Simulation summary

FeTi3O7 (P-1, #2) | r²SCAN | largest local moment: 3.44 Bohr magnetons | net magnetization: 0.00 T | energetic preference for ferromagnetism over the lowest-lying alternative ordering: -5 meV per magnetic atom
Sc3V2Mn4N3 (I4/mmm, #139) | r²SCAN | largest local moment: 3.72 Bohr magnetons | net magnetization: 0.00 T | spin polarization ratio at the Fermi energy (absolute value): 0.00 %
LiMg3V3O7 (R3, #146) | r²SCAN | largest local moment: 2.01 Bohr magnetons | net magnetization: 0.00 T | energetic preference for ferromagnetism over the lowest-lying alternative ordering: -206 meV per magnetic atom
BiFeS3 (Pcca, #54) | r²SCAN+rVV10 | largest local moment: 3.42 Bohr magnetons | net magnetization: 0.00 T | energetic preference for ferromagnetism over the lowest-lying alternative ordering: -295 meV per magnetic atom
cobalt(II) telluride (P-3m1, #164) | r²SCAN | largest local moment: 2.07 Bohr magnetons | net magnetization: 0.07 T | spin polarization ratio at the Fermi energy (absolute value): 14 % | energetic preference for ferromagnetism over the lowest-lying alternative ordering: -54 meV per magnetic atom
Sc3Co2C3 (I4/mmm) | r²SCAN | largest local moment: 1.71 Bohr magnetons | net magnetization: 0.00 T | spin polarization ratio at the Fermi energy (absolute value): 0.00 % | energetic preference for ferromagnetism over the lowest-lying alternative ordering: -41 meV per magnetic atom
KLa5Th2O2 (C2/m, #12) | r²SCAN+rVV10 | largest local moment: 0.19 Bohr magnetons | net magnetization: 0.00 T | spin polarization ratio at the Fermi energy (absolute value): 0.00 % | energetic preference for ferromagnetism over the lowest-lying alternative ordering: -38 meV per magnetic atom
LaWO4 (Cmc21, #36) | r²SCAN (remark: the magnetic order is undecided) | largest local moment: 0.08 Bohr magnetons | net magnetization: 0.03 T | spin polarization ratio at the Fermi energy (absolute value): 2 % | energetic preference for ferromagnetism over the lowest-lying alternative ordering: -2 meV per magnetic atom
RaScO3 (Pm-3m) | r²SCAN | largest local moment: 0.34 Bohr magnetons | net magnetization: 0.15 T | spin polarization ratio at the Fermi energy (absolute value): 100 % | energetic preference for ferromagnetism over the lowest-lying alternative ordering: 26 meV per magnetic atom
HfMnPb (P4/nmm, #129) | r²SCAN | largest local moment: 3.58 Bohr magnetons | net magnetization: 0.00 T | spin polarization ratio at the Fermi energy (absolute value): 0.00 % | energetic preference for ferromagnetism over the lowest-lying alternative ordering: -189.2 meV per magnetic atom
GdIn3Ga8F36 (P-3m1, #164) | PBE0 (remark: the magnetic order is undecided) | largest local moment: 6.83 Bohr magnetons | net magnetization: 0.11 T
Mn2FeGa2Al (Pmm2, #25) | r²SCAN | largest local moment: 3.40 Bohr magnetons | net magnetization: 0.00 T | spin polarization ratio at the Fermi energy (absolute value): 0.00 % | energetic preference for ferromagnetism over the lowest-lying alternative ordering: -81 meV per magnetic atom
SrIrO4 (Pnma, #62) | r²SCAN | largest local moment: 0.35 Bohr magnetons | net magnetization: 0.00 T | energetic preference for ferromagnetism over the lowest-lying alternative ordering: -22 meV per magnetic atom
Ag4CrF7 (P21, #4) | r²SCAN (remark: the magnetic order is undecided) | largest local moment: 2.39 Bohr magnetons | net magnetization: 0.21 T | energetic preference for ferromagnetism over the lowest-lying alternative ordering: 0.0 meV per magnetic atom
Y4Co7Ga (R-3m) | r²SCAN (remark: the magnetic order is undecided) | largest local moment: 1.70 Bohr magnetons | net magnetization: 0.53 T | spin polarization ratio at the Fermi energy (absolute value): 12 % | energetic preference for ferromagnetism over the lowest-lying alternative ordering: 3 meV per magnetic atom
CaEu2Ag2 (P4/mbm) | r²SCAN | largest local moment: 6.93 Bohr magnetons | net magnetization: 0.00 T | spin polarization ratio at the Fermi energy (absolute value): 0.00 % | energetic preference for ferromagnetism over the lowest-lying alternative ordering: -19 meV per magnetic atom
Pb15NiS32 (C2, #5) | HSE (remark: the magnetic order is undecided) | largest local moment: 1.52 Bohr magnetons | net magnetization: 0.02 T
Ba32Y15CuO48F16 (Cm, #8) | r²SCAN | largest local moment: 0.93 Bohr magnetons | net magnetization: 0.01 T
iridium oxide (P-3m1, #164) | r²SCAN (remark: the magnetic order is undecided) | largest local moment: 0.17 Bohr magnetons | net magnetization: 0.13 T | spin polarization ratio at the Fermi energy (absolute value): 6 % | energetic preference for ferromagnetism over the lowest-lying alternative ordering: 1 meV per magnetic atom
Nb5S6F6 (C2/c, #15) | r²SCAN+rVV10 (remark: the magnetic order is undecided) | largest local moment: 0.19 Bohr magnetons | net magnetization: 0.04 T | spin polarization ratio at the Fermi energy (absolute value): 100 % | energetic preference for ferromagnetism over the lowest-lying alternative ordering: 0.0 meV per magnetic atom
Co8Mn7CrS16 (P2, #3) | r²SCAN | largest local moment: 4.06 Bohr magnetons | net magnetization: 0.28 T | energetic preference for ferromagnetism over the lowest-lying alternative ordering: -232 meV per magnetic atom
sodium ferrite (Pmmn, #59) | r²SCAN+U+rVV10 | largest local moment: 3.91 Bohr magnetons | net magnetization: 0.00 T | energetic preference for ferromagnetism over the lowest-lying alternative ordering: -59.8 meV per magnetic atom [experiment: NaFeO2 (R-3m): saturation moment per atom = 1.25 μB (in a saturating field, pulsed-field magnetization to 25 T); NaFeO2 (β, Pna21): ordered moment = 4.2 μB (for Fe, 290 K)]
Fe3Co9Al4 (Pm-3m, #221) | r²SCAN | largest local moment: 3.00 Bohr magnetons | net magnetization: 1.34 T | spin polarization ratio at the Fermi energy (absolute value): 82 % | energetic preference for ferromagnetism over the lowest-lying alternative ordering: 146 meV per magnetic atom
Lu4CoIr3 (Im-3m, #229) | r²SCAN | largest local moment: 1.47 Bohr magnetons | net magnetization: 0.00 T | spin polarization ratio at the Fermi energy (absolute value): 0.00 % | energetic preference for ferromagnetism over the lowest-lying alternative ordering: -72 meV per magnetic atom